DFT results

Crystal & Space group & System & Functional & Cell volume per atom [Å³/atom] & experimental value \\
\hline
Ac2NiReO6 & R-3 & - & r2SCAN+U+rVV10 & 12.9 & - \\
NaReO$_{4}$ & Cmcm & - & r2SCAN meta-GGA & 16.3 & - \\
CrNi$_{3}$B$_{5}$ & Cmcm & - & r2SCAN meta-GGA & 7.8 & - \\
ordered RbI$_{1.5}$Br$_{1.5}$ & Pmc2$_{1}$ & - & r2SCAN+rVV10 & 37.7 & - \\
NaMn$_{4}$P$_{3}$ & I4mm & - & r2SCAN meta-GGA & 20.0 & - \\
Cu$_{4}$TiS$_{4}$ & I$\bar{4}$2m & - & HSEsol & 17.6 & - \\
NiPdP$_{4}$ & P2$_{1}$/c & - & r2SCAN meta-GGA & 15.9 & - \\
LiC4N3 & C2/m & no spin & r2SCAN+rVV10 & 13.4 & - \\
RbPdAuCl4 & C2/c & - & r2SCAN meta-GGA & 28.4 & - \\
GdPd$_{2}$Ga & Pnma & - & r2SCAN meta-GGA & 18.5 & - \\
Ag2PtCl6 & P-31m & - & r2SCAN meta-GGA & 22.3 & - \\
Na$_{2}$PdH$_{3}$ & Pmmm & - & r2SCANh & 14.5 & - \\
Na$_{2}$SnS$_{3}$ & Cmc2$_{1}$ & - & r2SCAN+rVV10 & 26.5 & - \\
hexagonal MnCoGe & - & - & GGA-PBE & 12.4 & - \\
Ca$_{2}$Cu$_{3}$O$_{4}$Br$_{2}$ & I4/mmm & - & r2SCAN+rVV10 & 16.5 & - \\
KBaMgF$_{5}$ & P4/nmm & - & r2SCAN+rVV10 & 14.5 & - \\
TiTaNi4 & P4/mmm & - & r2SCAN meta-GGA & 12.6 & - \\
MgCrN$_{2}$ & P6$_{3}$/mmc & spin-restricted & r2SCAN meta-GGA & 8.5 & - \\
Ba3Fe2O6 & I4/mmm & - & r2SCAN+U & 15.7 & - \\
NaMgAlF6 & R3 & - & r2SCAN meta-GGA & 11.5 & - \\
Hg3MoO6 & P-1 & - & r2SCAN+rVV10 & 14.9 & - \\
KNi2Te2 & I4/mmm & - & r2SCAN meta-GGA & 24.0 & - \\
NiBe3 & I4/mmm & - & r2SCAN meta-GGA & 8.3 & - \\
NaGa$_{2}$Bi$_{2}$ & P6$_{3}$/mmc & - & r2SCAN meta-GGA & 30.1 & - \\
K2RhO2 & Immm & - & r2SCAN meta-GGA & 16.3 & - \\
Sr3MgCoO6 & R-3c & - & r2SCAN+U & 12.8 & - \\
CaMgP2S6 & P312 & - & GGA-PBE & 26.9 & - \\
NaPdIn & Cmcm & - & r2SCAN meta-GGA & 24.9 & - \\
Ce$_{2}$MnN$_{3}$ & Immm & - & r2SCAN meta-GGA & 13.7 & volume 13.41 Å³/atom (diffraction) \\
Rb$_{2}$SnSb$_{2}$ & Ibam & - & r2SCAN+rVV10 & 42.6 & - \\
BaMgPb & P4/nmm & - & r2SCAN meta-GGA & 34.1 & - \\
SrNi$_{2}$SiP$_{3}$ & P4$_{2}$/mmc & - & r2SCAN meta-GGA & 17.5 & - \\